Simulation summary

We ran HSE06+D3 on zinc-blende CSn and found that its calculated energy band gap is 1.80 eV.
When Ru₂Te₂TiZr in P4̄m2 is calculated with r²SCAN, the mass density is 8.31 g/cc, the energy above the lowest-energy combination of other phases is 68 meV/atom and the energy of cohesion is 5.33 eV/atom.
When Na2TaNbO4 in P-6m2 is calculated with HSE, the heat of formation is -2.29 eV/atom.
We ran r2SCAN, quasi-harmonic to first order on CoFe₄Ga₂ in R3̄m and found that its average linear CTE at 300 K (r2SCAN) is 15.0 ×10⁻⁶ K⁻¹, its linear thermal expansivity α averaged from 300 K to 1000 K using the r2SCAN meta-GGA is 15.9 ×10⁻⁶ K⁻¹, its average Grüneisen parameter at 300 K (r2SCAN) is 2.07 and its (∂P/∂T)_V at 300 K (r2SCAN) is 6.64 MPa/K.
We ran r2SCAN+rVV10 on MgHg2In6P5S4 in I-4m2 and found that its compression modulus is 62 GPa.
We ran HSE06, on the structure from r2SCAN+rVV10 on S₂W in P31m and found that its HSE06 electronic dielectric constant is 15.92. When S2W (3R, R3m) is measured, the electronic permittivity is 6.8 (along c, from reflectance at 0.83 um, at liquid-nitrogen temperature).
We ran AMSET without the carriers' screening of phonons (r2SCAN's bands fitted to HSE06's, with spin-orbit coupling) on AgAuSiSe3 in Cc (temperature: 600, bands: hse06, carriers: electrons, doping: 19) and found that its AMSET electron drift mobility at T = 600 K is 28 cm²/Vs, its AMSET electron mobility along the second-best axis at 600 K is 19 cm²/Vs, its Fröhlich scattering fraction for electrons in the impurity-free crystal at 600 K is 91 %, its intrinsic electron–polar-phonon scattering rate at 600 K is 93.2 per ps, its AMSET-calculated mobility at 600 K for an electron concentration of 10¹⁹ cm⁻³ is 23 cm²/Vs and its electron conductivity σn at 600 K (10¹⁹ electrons/cm³, AMSET) is 37 S/cm.
When AuH₃K in I4/mmm is calculated with r2SCAN+rVV10, the G-modulus is 15 GPa and the Young's modulus E is 37 GPa.
When Sc2AlZr2N5 in C2/m is calculated with r²SCAN, the mass density is 5.54 g/cc, the energy above the lowest-energy combination of other phases is 170 meV/atom, the energy of cohesion is 6.53 eV/atom and the DOS at EF is 0.23 per eV per atom.
We ran r2SCAN+rVV10 on Li7N2H in R-3m and found that its mass density is 1.22 g/cc, its energy above the lowest-energy combination of other phases is 36 meV/atom and its energy of cohesion is 2.76 eV/atom.
We ran r²SCAN on Be₃Mn (0001) in P6₃/mmc and found that its E_surf is 2.15 J/m^2.
We ran TASK on InSe₃ in P1 and found that its calculated TASK band gap indirectness (E_dir − Eg) is 0.08 eV.
We ran r2SCAN+rVV10 on F₂₈H₈K₁₀N₂NaRhZn₆ in P1 and found that its energy above the lowest-energy combination of other phases is 36 meV/atom.
We ran r²SCAN on huntite-type Al₃B₄NdO₁₂ and found that its frequency of the highest optical mode at q = 0 neglecting LO–TO splitting is 1373 cm^-1, its wavenumber of the most intense Raman band above 50 cm⁻¹ is 1026 cm^-1, its dS/dΩ of the strongest Raman line with ω > 50 cm⁻¹ is 11.2 10⁻⁹ per cm and steradian, its strongest-peak-to-total Raman area ratio A_peak/A_total is 24 % and its differential Raman cross-section per unit volume summed over all non-LO lines above 50 cm⁻¹ is 47.3 10⁻⁹ per cm and steradian. Experiment gives it a highest zone-centre phonon of 1367 cm⁻¹ (powder, IR absorption in KBr).
When AgAl₃As₂Se₂ (0 0 1) in P4̄m2 is calculated with r²SCAN, the E_surf is 0.34 J/m^2.
When AlBiCdMgTe₂ in R3m is calculated with r2SCAN+rVV10, the mass density is 5.61 g/cc and the energy of cohesion is 2.87 eV/atom.